DFT results

Crystal  Symmetry  System  lab value  Functional  Remark  ΔE_f [eV/atom]
Sn2TiTe2Se4  C2/m  -  -  mBEEF  doubtful: it includes the strain energy of another functional's geometry  -0.40
Bi2InNi2Sn  P42/mcm, no. 132  -  -  DFT-r2SCAN  -  0.01
AlTi2  Pnma, no. 62  -  -  DFT-PBEsol  -  -0.31
Mg4YAg  Pmma  -  -  DFT (LDA)  doubtful: it includes the strain energy of another functional's geometry  -0.14
Al4GaIn3N8  Cm, no. 8  -  -  DFT-PBEsol  doubtful: it relaxed to a cell whose proportions differ from the given one's by over 8%  -0.75
MnPd6V2  C2/m, no. 12  -  -  vdW-DF-C09  doubtful: it includes the strain energy of another functional's geometry  -0.18
Ru2SiV  P42/mmc, no. 131  -  -  DFT-r2SCAN  -  -0.57
AlIn4P4Sb  I-4m2, no. 119  -  -  DFT-HSE06  doubtful: it includes the strain energy of another functional's geometry  -0.34
Zr3TaSe8  R-3m  sheet, 1 layer  -  HSE06+D3(BJ)  doubtful: it includes the strain energy of another functional's geometry  -1.18
Ge3O8Si  P2/m, no. 10  -  -  MACE-MPA-0+D3(BJ) (machine-learned potential)  -  -2.13
Ge6MoNb2  C222, no. 21  -  -  DFT-PBEsol  -  -0.36
MoO8W2  Amm2, no. 38  -  -  DFT-PBEsol  -  -2.10
CuGaGeZr6  P-6, no. 174  -  -  vdW-DF2  -  -0.31
S6Ta2W  C2/m, no. 12  -  -  r2SCAN+D3(BJ)  -  -1.09
GaIn3PSb3  Cm, no. 8  -  -  DFT-HSE06  doubtful: it includes the strain energy of another functional's geometry  -0.24
Mn3Fe4Pd3Ni4  P4mm  -  -  PET-OMat-S (machine-learned potential)  -  -0.05
FeSc5  C2/m, no. 12  -  -  r2SCAN+rVV10  -  0.04
HgSe3Sn2  C2/c, no. 15  -  -  MS1  -  -0.24
CsKTe3  Cmc21, no. 36  -  -  DFT (LDA)  doubtful: it includes the strain energy of another functional's geometry  -0.69
CdHgTe4Zn2  I-4, no. 82  -  -  SCAN+rVV10  -  -0.37
Pt2SSe7Sn2  Cm, no. 8  2D sheet, 1-layer  -  PET-OMat-S (machine-learned potential)  doubtful: it includes the strain energy of another functional's geometry  -0.39
AlIn3Mo2Sc  Fmm2, no. 42  -  -  DFT-PBEsol  -  -0.05
B3Mn  C2/m, no. 12  -  -  MACE-MPA-0 (machine-learned potential)  -  -0.29
BiNaRbTl  R3m, no. 160  -  -  DFT-HSE06  -  -0.32
CaMgPd  Pnma  -  -  DFT-PBEsol  -  -0.58
AgCuAlGaSe4  Pm  -  -  DFT-r2SCAN  -  -0.61
Hf3MgN5Zr  Cm, no. 8  -  -  DFT-r2SCAN  -  -1.92
BaHfO6Sc2  Pmc21, no. 26  -  -  DFT (LDA)  doubtful: it includes the strain energy of another functional's geometry  -3.67
ferroelectric lithium tantalate  -  -  formation enthalpy = -1416 kJ/mol (rhombohedral, powder, 298 K, oxide melt solution calorimetry with thermochemical cycle)  RPA@r2SCAN  doubtful: it includes the strain energy of another functional's geometry  -2.90
MgNi4P2  R-3m  -  -  DFT-PBEsol  -  -0.51
Co5NiGa6  Cmmm  -  -  DFT-HSE06  doubtful: it includes the strain energy of another functional's geometry  -0.23
Ta3VW4  P4/mmm, no. 123  -  -  DFT-r2SCAN  -  -0.07